Calculated properties

## MnPd3Ag4 [Immm]
r²SCAN results
density: 10.40 g/cc
⟨dNN⟩: 2.780 Å
lattice parameter a: 3.920 Å
lattice constant b: 4.091 Å
c: 16.05 Å
mean Ag-site bond distance (CN = 12): 2.848 Å

## D024 HfPd3 [P6_3/mmc]
optPBE-vdW results
calculated electronic band gap: 0.00 eV

## Hf2PtNi3Al2 [P3m1]
MACE-MPA-0 (machine-learned potential) results
E_f: -0.79 eV/atom

## zinc-blende GaN [F-43m], -1.6% uniaxial strain along [110]
GLLB-SC results
CBM effective mass: 0.18 mₑ
observed: unstrained GaN (zincblende, F-43m): electron mass = 0.15 m_e

## IrGa [P6_3/mmc]
optB88-vdW results
remark: doubtful: the cell is unstable against strain in DFT
C11: 147.3 GPa
C12: 190.5 GPa
C13: 180.7 GPa
C33: 313.4 GPa
C44: 137.6 GPa

## CaHgGe [P4/nmm]
GGA-PBEsol results
remark: doubtful: two programs disagree under PBEsol
index of refraction at 589 nm: 3.717

## Rb2KNaCu2P2 [Pm]
HSE results
mean P-site bond distance (CN = 2): 2.247 Å

## PbMoF6 [R-3]
r²SCAN results
⟨dNN⟩: 2.028 Å
mean Pb-site bond distance (CN = 6): 2.461 Å

## Pb4SSe2Te [Imma], Imma order with 62% unlike pairs
RS-DDH+SOC results
remark: doubtful: the k-mesh, or the interpolation on it, may be too coarse
calculated electronic band gap: 0.23 eV

## chalcopyrite AgAlSe2 [I-42d], +1.6% uniaxial strain parallel to [110]
WC results
cell volume per atom: 24.2 Å^3/atom
observed: unstrained AgAlSe2 (I-42d): volume = 23.83 Å³/atom (diffraction)

## CoAgInSb [P2/m]
LDA results
DOS within ~0.2 eV of EF: 0.626 states/eV per atom

## MnNF [Pmn21], at 4 GPa
PBEsol+U results
largest local magnetic moment (spin contribution): 2.821 μ_B

## PbSnS2 [Amm2]
rVV10 results
cell volume per atom: 26.1 Å^3/atom

## Si2CSn [Pmm2]
HSE results
calculated electronic band gap: 0.00 eV

## Mn2RuInN [P4/mmm]
GGA-PBEsol results
density: 9.385 g/cc
⟨dNN⟩: 2.101 Å
lattice parameter a: 3.831 Å
c: 4.096 Å
mean Ru-site bond distance (CN = 2): 2.048 Å

## LaInS2 [R-3m], -1.5% biaxial strain in the (0001) plane
r²SCAN results
cell volume per atom: 28.5 Å^3/atom